DFT results

At the HSE06 level, SnGe4Se4Te in R3m, #160 (+1.5% (0001) biaxial strain) shows a calculated minimum direct band gap of 0.718 eV, a strain energy per atom of 3.031 meV/atom and a mean in-plane stress σ∥ (positive = tensile) of 1.292 GPa.
At the MS0 level, NaLiSn2Cl6 in R3, #146 shows a calculated minimum direct band gap of 3.870 eV.
According to r2SCAN, Fr6Se2IBr in P-6m2, #187 (-2% (0001) biaxial strain) has a calculated minimum direct band gap of 1.955 eV.
According to SG4, CaAl2S4 in I422 has a calculated minimum direct band gap of 3.537 eV. In experiments on CaAl2S4 (Fddd), the band gap is 4.63 eV (single crystal, 300 K, optical energy gap).
At the GW (G₀W₀@HSE06) level, Na2SrGeCl6 in R3, #146 shows a calculated minimum direct band gap of 6.517 eV.
At the r2SCAN level, Ga4AlP5 in Imm2 shows a calculated minimum direct band gap of 1.991 eV.
According to TASK, Mg6PbO8 in Fm-3m has a calculated minimum direct band gap of 3.674 eV.
According to DSH, tetragonal YNbO4 in I41/a has a calculated minimum direct band gap of 6.669 eV. In the lab, YNbO4 (monoclinic fergusonite, C2/c) shows a band gap of 4.55 eV (powder, UV-vis diffuse reflectance).